{"compound": "monoclinic Mg4HgPbSe4Te2", "space_group": "Cm", "method": "LDA", "directional harmonic mean hole mass ⟨1/m_h*⟩⁻¹ [m₀]": 0.887}
{"compound": "rhombohedral Zr2VAl3", "space_group": "R-3m", "system": "ISPIN = 1", "method": "GGA-PBEsol", "lattice parameter a [Å]": 5.279, "lattice constant c [Å]": 12.87, "D_calc [g/cm^3]": 5.042, "mean nearest-neighbour distance [Å]": 2.768}
{"compound": "SiH4", "space_group": "I-43m", "method": "LDA", "Poisson's ratio (Voigt–Reuss–Hill average)": 0.309}
{"compound": "rhombohedral PbB2ZrO6", "space_group": "R-3", "method": "GGA-PBEsol", "computed bandgap energy [eV]": 3.90}
{"compound": "triclinic Pt8SeS7", "space_group": "P1", "system": "uniaxial strain ∥ [010]: +0.8%", "method": "HSE", "atomic volume [Å3/atom]": 17.4}
{"compound": "cubic Ag4SbBi", "space_group": "F-43m", "method": "HSE", "atomic volume [Å3/atom]": 21.4}
{"compound": "rhombohedral C6F15P", "space_group": "R-3", "system": "external pressure of 4.5 GPa", "method": "HSE06+D3", "computed minimum direct band gap [eV]": 6.194}
{"compound": "monoclinic Mn2RhSe4", "space_group": "C2/m", "system": "up-up-down spin configuration", "method": "HSE", "net magnetic moment μ [μB per atom]": 0.40}
{"compound": "double perovskite Ba2MnWO6", "space_group": "Fm-3m", "method": "MS2", "remark": "not the ground state", "largest single-site spin moment (m_max) [Bohr magnetons]": 4.471, "experiment": "ordered moment 4.5 μB (for Mn, give or take 0.1, at 2 K, by neutron diffraction, on a powder)"}
{"compound": "orthorhombic Hg6SSe2Te3", "space_group": "Pmm2", "method": "r²SCAN", "lowest ω_opt(Γ) (< 0 if imaginary) [cm⁻¹]": 11.48}
{"compound": "rhombohedral Ca3Cu7MgZn", "space_group": "R-3m", "system": "R-3m ordering, 100% unlike pairs", "method": "r²SCAN", "mean density of states in a window of roughly ±0.4 eV centred on E_F [states/eV per atom]": 0.457, "total energy with respect to the R3m-ordered phase [meV/atom]": 0.508}
{"compound": "tetragonal Cu2CrGeSe4", "space_group": "I-42m", "method": "MS-B86bl", "mean density of states in a window of roughly ±0.2 eV centred on E_F [states/eV per atom]": 0.335, "spin polarization near the Fermi level [%]": 94.42, "largest single-site spin moment (m_max) [Bohr magnetons]": 3.675}
{"compound": "HfSnPt2S8", "space_group": "P2/m", "method": "HSE06+D3(BJ)", "computed minimum direct band gap [eV]": 1.712}
{"compound": "Na2SnS2Te", "space_group": "Imm2", "system": "on the lattice of Ag2SnS2Te", "method": "GGA-PBEsol", "computed bandgap energy [eV]": 1.48}
{"compound": "tetragonal Sc5RhPd4", "space_group": "P4/mmm", "system": "+1% equibiaxial strain in (100)", "method": "r²SCAN", "lattice constant c [Å]": 16.59, "D_calc [g/cm^3]": 7.005, "mean nearest-neighbour distance [Å]": 2.846, "minimum distance from Rh to its nearest neighbors [Å]": 2.817, "largest Rh–ligand distance in the first coordination shell [Å]": 2.817, "strain perpendicular to the (100) plane [%]": -0.937}
{"compound": "rhombohedral PtMnO2", "space_group": "R-3m", "method": "r²SCAN", "mean density of states in a window of roughly ±0.2 eV centred on E_F [states/eV per atom]": 0.449, "spin polarization near the Fermi level [%]": 72.96, "largest single-site spin moment (m_max) [Bohr magnetons]": 3.814}